DFT results

Formula & Symmetry & System & Functional & Result & measured \\
\hline
KAuH3 & I4/mmm & - & hybrid DFT (HSE06) & calculated bandgap 2.45 eV & - \\
K$_3$Ru$_4$P$_5$ & P2$_1$/m & - & r2SCAN+rVV10 & ΔH$_f$ -0.63 eV/atom & - \\
KTlNi2Cl6 & Fm-3m & - & r2SCAN+rVV10 & density ρ 4.38 g/cm³; energy above the convex hull of competing phases 33 meV/atom; cohesive energy per atom 3.46 eV/atom & - \\
LiMn$_2$O$_4$ & P2/m & - & r2SCAN+U & ΔH$_f$ -2.02 eV/atom & LiMn2O4 (Fd-3m): formation enthalpy = -1381 kJ/mol (298 K) \\
MnPt & Imma & - & DFT (r2SCAN) & net magnetic moment μ 0.00 Bohr magnetons per atom & - \\
LiCrTiO$_4$ & Imma & - & r2SCAN+U & largest atom-resolved magnetic moment 2.41 μ_B; magnetic polarization J 0.00 T; E(lowest non-FM order) − E(FM) -21.8 meV per magnetic atom & - \\
Rh$_2$IrPt & P$\bar{3}$m1 & - & DFT (r2SCAN) & density ρ 17.26 g/cm³; cohesive energy per atom 5.92 eV/atom; DOS(E$_F$) 1.183 per eV per atom & - \\
Mn2WF7 & P-1 & - & r2SCAN with spin-orbit coupling in second variation & orbital magnetic moment of the most magnetic atom (r2SCAN) 0.002 μ_B & - \\
TaVCo2 & Fm-3m & - & DFT (r2SCAN) & largest atom-resolved magnetic moment 1.53 μ_B; magnetic polarization J 0.86 T; abs((N_↑ − N_↓)/(N_↑ + N_↓)) at E$_F$ 68 %; E(lowest non-FM order) − E(FM) 25 meV per magnetic atom & - \\
Cu$_2$CdSiSe$_4$ & Pmn2$_1$ & - & hybrid DFT (HSE06) & calculated direct band gap 1.57 eV & - \\
ZrZn$_2$ & P6$_3$/mmc & - & DFT (r2SCAN) & V/N 17.1 Å³ per atom & ZrZn2 (Fd-3m): volume = 16.86 Å³/atom (diffraction) \\
LiTi$_2$Cl$_6$ & P$\bar{1}$ & - & r2SCAN+rVV10 & density ρ 2.71 g/cm³; energy above the convex hull of competing phases 34 meV/atom; cohesive energy per atom 4.12 eV/atom & - \\
LiCa$_2$Ga & Fm$\bar{3}$m & element: Li & DFT (r2SCAN) & average lithium binding energy E$_b$ 0.39 eV/atom; average open-circuit voltage (OCV) for full lithium removal 0.39 V; volume expansion on Li insertion, relative to the empty host 5.9 %; ΔE vs. competing phases (all Li extracted) 122 meV/atom; absolute Li-induced volumetric strain relative to the emptied crystal 5.9 % & - \\
CdCl2-type CdBr$_2$ & - & - & hybrid DFT (HSE06) & calculated bandgap 4.02 eV & band gap = 4.47 eV \\
perovskite-type LaRh$_3$B & - & - & DFT-PBE & density ρ 9.72 g/cm³; energy above the convex hull of competing phases -41 meV/atom; cohesive energy per atom 6.22 eV/atom; DOS(E$_F$) 0.87 per eV per atom & - \\
Sr$_6$YCu$_3$ & P$\bar{3}$m1 & - & DFT (r2SCAN) & net magnetic moment μ 0.02 Bohr magnetons per atom & - \\
Ta$_8$V$_2$O$_7$ & I4/mmm & - & DFT-PBE & V/N 12.8 Å³ per atom & - \\
BiSnBr$_2$ & P2$_1$/m & gap: HSE06, wavelength: 589, thickness: 500 & r2SCAN+rVV10 with independent particles and HSE06's gap, where absorption reaches 1 per μm & absorption onset (α = 1 μm⁻¹) 0.77 eV & - \\
Mn$_2$F$_5$ & C2/m & - & PBE+U & V/N 15.7 Å³ per atom & - \\
MgSn$_2$F$_6$ & P2$_1$/c & - & DFT (r2SCAN) & V/N 19.1 Å³ per atom & - \\
ordered Ba$_{0.5}$Ca$_{0.5}$ClF & P4mm & - & r2SCAN+rVV10 & net magnetic moment μ 0.00 Bohr magnetons per atom & - \\
Si$_2$ON$_2$ & I4/m & - & DFT (r2SCAN) & density ρ 2.57 g/cm³; energy above the convex hull of competing phases 51 meV/atom; cohesive energy per atom 6.13 eV/atom & Si2ON2 (orthorhombic, Cmc21): density = 2.81 g/cm³ (theoretical density) \\
Eu$_2$(PO$_4$)Cl & R3m & - & r2SCAN+rVV10 & net magnetic moment μ 1.75 Bohr magnetons per atom & - \\
PbMn2O4 & Ama2 & - & r2SCAN+U & largest atom-resolved magnetic moment 3.26 μ_B; magnetic polarization J 0.00 T; E(lowest non-FM order) − E(FM) -17 meV per magnetic atom & - \\